Simulation summary

Sn3Y (Pm-3m, No. 221), (111) slab, 5.3 Å thick layer by r2SCAN -> calculated band gap E_g 0.00 eV
CdZnTe2 (P3m1) by HSE06@PBE -> calculated band gap E_g 1.34 eV
ZnCd3Te4 (Amm2, No. 38) by HSE06@PBE -> calculated band gap E_g 1.40 eV
magnesium thioindate (Fd-3m, No. 227) by PBEsol -> calculated band gap E_g 1.74 eV
Ti2ZrHfO8 (Cm, No. 8) by HSE06 -> calculated band gap E_g 4.26 eV
hexagonal tripotassium antimonide by r2SCAN+rVV10 -> calculated band gap E_g 0.78 eV; vs experiment: band gap 1.1 eV (hexagonal, Na3As type, n-type)
magnesium tin nitride (P3m1, No. 156) by HSE03 -> calculated band gap E_g 0.43 eV; vs experiment: MgSnN2 (alloy, Fm-3m): band gap 2.3 eV
AgIn (P-6m2), (11-20) surface, 6.4 Å film by LDA -> calculated band gap E_g 0.00 eV
CuCo2 (C2/m, No. 12), (100) slab, 9.0 Å thick layer by RPBE -> calculated band gap E_g 0.00 eV
Cr5W2 (C2/m, No. 12) by PBEsol -> calculated band gap E_g 0.00 eV
rocksalt aluminium nitride, (001) slab, 4.0 Å thick layer by PBE0@PBE -> calculated band gap E_g 4.82 eV; vs experiment: bulk AlN (P63mc): band gap 6.28 eV
HfSiC2 (R3m, No. 160), (11-20) slab, 9.8 Å thick layer by HSE06@PBE -> calculated band gap E_g 1.50 eV
SrCd2P2 (P-3m1), (0001) surface, 22.0 Å film by GLLB-SC -> calculated band gap E_g 1.58 eV; vs experiment: SrCd2P2 (P-3m1): band gap 1.29 eV (a direct gap, at 298 K, by photoluminescence, on a powder)
monoclinic InGaO3 (C2/m), (001) surface, 17.7 Å film by PBE -> calculated band gap E_g 0.60 eV; vs experiment: bulk InGaO3 (β-Ga2O3 type, C2/m): band gap 3.3 eV (approximate)
cesium hexaiodostannate(IV) (Fm-3m, No. 225), (111) slab, 6.7 Å thick layer by PBEsol -> calculated band gap E_g 0.56 eV
PbTl (R-3m, No. 166), (11-20) slab, 5.1 Å thick layer by AM05 -> calculated band gap E_g 0.00 eV
CdZn3Te4 (P-43m, No. 215) by LDA -> calculated band gap E_g 1.03 eV
lithium calcium hexafluoroaluminate (P312, No. 149), (11-20) slab, 10.0 Å thick layer by PBE0@PBE -> calculated band gap E_g 9.25 eV; vs experiment: bulk LiCaAlF6 (P-31c): optical gap 10.7 eV (optical absorption edge)
Hf2ZrO6 (C222, No. 21) by PBE -> calculated band gap E_g 4.52 eV
PbSn2S3 (P-3m1, No. 164), (10-10) slab, 7.2 Å thick layer by PBE -> calculated band gap E_g 0.55 eV
SiGeCO2 (C2221) by optB88-vdW -> calculated band gap E_g 2.06 eV
Al4BSb3As2 (Cm, No. 8) by PBE0@PBE -> calculated band gap E_g 1.95 eV
epsilon-dititanium nitride, (001) slab, 9.1 Å thick layer by r2SCAN -> calculated band gap E_g 0.00 eV
Al2Ti, slab cut parallel to the (010) plane, t ≈ 12 Å, outermost Al atoms replaced with Ru by PBE -> calculated band gap E_g 0.00 eV